Simulation summary

When CuAlO2 (delafossite, R-3m) is measured, the highest zone-centre phonon is 767 cm⁻¹ (powder, Raman spectroscopy). MACE-MPA-0 (machine-learned potential) gives β-copper aluminum dioxide (remark: without LO-TO splitting) an ω_max(Γ) of 779 cm-1.
PET-OMat-S (machine-learned potential) predicts that CoIr4Zn in P4/mmm (remark: without LO-TO splitting) has an ω_max(Γ) of 231 cm-1.
MACE-MPA-0 (machine-learned potential) gives Pd7Cu2 in C2/m a ΔH_f of -0.05 eV per atom.
OFR2 gives CrAs2 in Cmc21 a ΔE (vs. C2/m phase) of 30.98 meV per atom.